First-principles data

According to DFT (r2SCAN), hexagonal Gd2TlN (space group P6_3/mmc) has a ΔHf of -1.08 eV/atom.
At the r²SCAN with independent particles and HSE06's gap, where absorption reaches 1 per μm level, tetragonal CsZn4P3 (space group P4/mmm) (gap: HSE06, wavelength: 589, thickness: 500) shows an absorption onset (α = 1 μm⁻¹) of 2.25 eV.
At the DFT (PBE) level, tetragonal Nb5Cu4Si4 (space group I4/m) shows a mass density of 7.29 g/cc, an energy relative to competing phases of -53 meV/atom, a cohesive energy Ec of 5.68 eV/atom and an electronic density of states at the Fermi level N(EF) of 0.31 per eV per atom.
At the DFT (r2SCAN) level, Y2Mn2C3 (space group C2/m) shows a largest local moment of 1.73 Bohr magnetons, a saturation magnetization of 0.00 T, a Fermi-level spin polarization magnitude of 0.0 % and a min(E_non-FM) − EFM of -120 meV per magnetic atom.
According to DFT (PBE), Rb2PdC2 (space group P-3m1) has a mass density of 3.66 g/cc, an energy relative to competing phases of 43 meV/atom and a cohesive energy Ec of 4.17 eV/atom.
According to hybrid DFT (HSE06), tetragonal Cs2TlF5 (space group P4/mmm) has a calculated VBM–CBM gap of 5.04 eV.
According to r²SCAN+U, monoclinic Sr2FeWO6 (space group P2_1) has an average volume per atom of 13.0 Å^3/atom. Measurements on Sr2FeWO6 (P21/c) find a volume of 12.57 Å³/atom (diffraction).
At the DFT (r2SCAN) level, Ca2UF7 (space group Immm) shows an average volume per atom of 13.3 Å^3/atom.
At the DFT (PBE) level, cubic perovskite LaScO3 (space group Pm-3m) shows a mass density of 5.71 g/cc, an energy relative to competing phases of 195 meV/atom and a cohesive energy Ec of 6.86 eV/atom. Measurements on LaScO3 (perovskite, Pnma) find a density of 5.786 g/cm³ (from unit-cell volume).
According to DFT (PBE), tetragonal Re3N7 (space group P-42_1m) (NM calculation) has a mass density of 6.27 g/cc and a cohesive energy Ec of 5.65 eV/atom.
According to DFT (r2SCAN), Ba2Fe2O5 (space group Amm2) has an average volume per atom of 14.7 Å^3/atom.
At the DFT (r2SCAN) level, Mn3Pt (space group P-4m2) shows a net magnetization of 0.00 μB/atom.
According to DFT (r2SCAN), α-AlPO4 has a mass density of 2.61 g/cc, an energy relative to competing phases of -83 meV/atom and a cohesive energy Ec of 5.92 eV/atom. Measurements on it find a density of 2.56 g/cm³ (trigonal, single crystal, 298 K).
According to r²SCAN+rVV10, monoclinic Fr4Sb2S5 (space group C2) has a ΔHf of -1.01 eV/atom.
At the DFT (r2SCAN) level, Na4NiO4 (space group P-1) shows a largest local moment of 1.14 Bohr magnetons and a saturation magnetization of 0.20 T.
According to DFT (r2SCAN), FeCo2Al3 (space group P4/mmm) has a mass density of 6.00 g/cc, an energy relative to competing phases of 11 meV/atom, a cohesive energy Ec of 4.58 eV/atom and an electronic density of states at the Fermi level N(EF) of 0.22 per eV per atom.
According to DFT (r2SCAN), orthorhombic LuYSe2F2 (space group Immm) has an average volume per atom of 24.6 Å^3/atom.
According to DFT (r2SCAN), tetragonal Co2NiAl (space group P4/mmm) has an average volume per atom of 11.3 Å^3/atom.
According to hybrid DFT (HSE06), monoclinic Na4SO5 (space group C2/c) has a calculated VBM–CBM gap of 4.37 eV.
According to r²SCAN+rVV10, monoclinic TaTcTe4 (space group Pc) has an average volume per atom of 26.2 Å^3/atom.
At the r²SCAN0 level, trigonal Li2SiF6 (space group P-31m) shows a calculated VBM–CBM gap of 12.91 eV.
At the r²SCAN+rVV10 level, tetragonal RbCdCl3 (space group P4/mmm) shows an average volume per atom of 26.5 Å^3/atom. When RbCdCl3 (Pnma) is measured, the volume is 26.90 Å³/atom (diffraction).
According to DFT (r2SCAN), monoclinic Na2RuSbO6 (space group C2/m) has a mass density of 5.30 g/cc, an energy relative to competing phases of 58 meV/atom and a cohesive energy Ec of 4.35 eV/atom.
According to DFT (r2SCAN), orthorhombic LiEuHfF7 (space group Cmcm) (remark: the magnetic order is undecided) has a largest local moment of 6.85 Bohr magnetons, a saturation magnetization of 0.63 T and a min(E_non-FM) − EFM of 0.0 meV per magnetic atom.
According to DFT (r2SCAN), Re5BC2 (space group P3m1) has an average volume per atom of 11.3 Å^3/atom.
At the DFT (r2SCAN) level, TlLu(SeO4)2 (space group P-3m1) shows a ΔHf of -1.47 eV/atom.
At the DFT (r2SCAN) level, LiMoF5 (space group P4/n) shows a mass density of 3.47 g/cc, an energy relative to competing phases of -1 meV/atom and a cohesive energy Ec of 4.51 eV/atom.
According to hybrid DFT (HSE06), cubic CsAu (space group Pm-3m) has a calculated lowest direct bandgap of 1.63 eV and a calculated band gap in the presence of spin-orbit coupling of 1.05 eV. When it is measured, the optical gap is 2.5 eV (strong excitonic absorption threshold, weaker absorption at lower energies, optical absorption).
According to hybrid DFT (HSE06), orthorhombic K2SnO3 (space group Cmc2_1) has a calculated lowest direct bandgap of 3.99 eV.
At the DFT (PBE) level, MgSn2F6 (space group C2/c) shows an average volume per atom of 21.5 Å^3/atom.
According to DFT (r2SCAN), monoclinic HgWO4 (space group C2/c) has a calculated VBM–CBM gap of 2.72 eV.
According to DFT (PBE), NaAlH4 (space group I-4) has an average volume per atom of 24.2 Å^3/atom. When NaAlH4 (I41/a) is measured, the volume is 11.92 Å³/atom (diffraction).